First-principles data

6H-SiC [P63mc] | GGA-PBEsol | lattice constant a: 3.084 Å | lattice constant c: 15.13 Å | density: 3.204 g/cm³ | mean distance to the nearest neighbour: 1.889 Å | shortest distance from C to its first shell of neighbours: 1.888 Å | longest distance from C to its first shell of neighbours: 1.897 Å; vs measured: a = 3.073, c = 15.118 Å (hexagonal), density 3.21 g/cm³ (6H)
AlB7N8 [Cmm2, no. 35], -0.5% uniaxial strain parallel to [100] | MACE-MPA-0+D3(BJ) (machine-learned potential) (remark: doubtful: it relaxed to a cell whose proportions differ from the given one's by over 8%) | energy relative to the unstrained cell: 0.399 meV/atom | uniaxial stress, positive in tension: -2.484 GPa
chromium molybdenum nitride CrMoN2 [Cm, no. 8], -1.2% (100) biaxial strain | SevenNet-l3i5 (machine-learned potential) | volume: 9.2 Å³/atom
cobalt nickel silicide Co3NiSi8 [Cmmm, no. 65], +1% uniaxial strain parallel to [010] | GFN1-xTB (tight binding) | energy relative to the unstrained cell: 0.254 meV/atom | uniaxial stress, positive in tension: 0.584 GPa
barium strontium hafnium oxide BaSrHf2O6 [P4/mmm, no. 123], -2% (001) biaxial strain | GGA-PBE (remark: doubtful) | hole mass (harmonic mean over directions): 1.258 m_e | energy relative to the unstrained cell: 14.86 meV/atom
potassium magnesium arsenide KMgAs [P4/nmm, no. 129] | RPBE | volume: 28.8 Å³/atom
Na2VP2O8 [P4bm, no. 100] | PBE+U | volume: 13.5 Å³/atom; vs measured: Na2VP2O8 (P21/c): volume 12.26 Å³/atom (diffraction)
TaNbO5 [Pm], -0.8% biaxial strain in the (001) plane | GGA-PBEsol | longest distance from Nb to its first shell of neighbours: 2.251 Å | strain normal to the (001) plane: 0.548 %
ZrWS4 [P-6m2], -1% biaxial strain in the (0001) plane | PBE+D3(BJ) | volume: 18.9 Å³/atom
LaYV2O6 [P-3m1], spins ferromagnetic | GGA-PBEsol | density of states within about 0.2 eV of the Fermi level: 0.450 states/eV per atom | spin polarisation near the Fermi level: 63.39 % | largest spin moment on one atom: 1.279 μB
willemite-II Si3N4 [I-43d], +1% biaxial strain in the (001) plane | GGA-PBE | static dielectric constant: 9.5; vs measured: unstrained Si3N4 (amorphous): static permittivity 7.5
scandium indium aluminum nitride ScInAlN3 [P3m1, no. 156] | PET-MAD-S 1.6 (machine-learned potential) | elastic constant C44: 123.4 GPa | Poisson's ratio (Hill average): 0.245 | longitudinal speed of sound in a polycrystal: 8.188 km/s | transverse speed of sound in a polycrystal: 4.758 km/s | elastic Debye temperature: 713.4 K
W3Mo3B2P2 [Amm2] | DFT-LDA | density of states within about 0.2 eV of the Fermi level: 0.536 states/eV per atom
GaAlNAs [Pmm2, no. 25], +1.5% uniaxial strain parallel to [100] | DFT-LDA | volume: 15.7 Å³/atom
3R-copper indium oxide, +0.75% (11-20) biaxial strain | PET-OMAD-S (machine-learned potential) | volume: 13.7 Å³/atom; vs measured: unstrained CuInO2 (R-3m): volume 13.60 Å³/atom (diffraction)
strontium scandium zirconium oxide SrSc2ZrO6 [P2_1/c, no. 14] | GGA-PBE (remark: doubtful: it includes the strain energy of another functional's geometry) | formation energy: -3.20 eV/atom
Co3Pt2Cu3Al8 intermetallic [Pmm2, no. 25] | SevenNet-0 (machine-learned potential) | formation energy: -0.58 eV/atom
niobium titanium rhenium sulfide NbTi2ReS8 [P3m1, no. 156] | PBE+D3(BJ) | density: 4.829 g/cm³ | mean distance to the nearest neighbour: 2.422 Å | lattice constant a: 3.279 Å | lattice constant c: 23.31 Å | mean distance from the Ti site to its 6 nearest neighbours: 2.420 Å
Al2PAs [P-4m2], on the lattice of Ga2PAs | PET-OMAD-S+D3(BJ) (machine-learned potential) | bulk modulus: 85 GPa
SnGe3SSe3 [Pmm2, no. 25], +1.5% uniaxial strain parallel to [001] | PET-OMat-S (machine-learned potential) | volume: 24.4 Å³/atom
Cd3PAs [Cmme] | PET-MAD-S 1.6 (machine-learned potential) (remark: without LO-TO splitting) | highest zone-center phonon frequency: 260 cm-1
cubic BaZrO3 [Pm-3m], at 4 GPa | r2SCAN meta-GGA (remark: doubtful) | elastic constant C11: 352.7 GPa
B2 nickel monoaluminide, -0.5% (001) biaxial strain | MEAM (force field) | energy relative to the unstrained cell: 0.328 meV/atom | mean in-plane stress, positive in tension: -0.935 GPa
Li8PbGeO8 [Amm2, no. 38] | SevenNet-0 (machine-learned potential) | shear modulus (Hill average): 35.15 GPa | Young's modulus (Hill average): 89.75 GPa | Poisson's ratio (Hill average): 0.277 | longitudinal speed of sound in a polycrystal: 5.345 km/s | transverse speed of sound in a polycrystal: 2.970 km/s | elastic Debye temperature: 446.5 K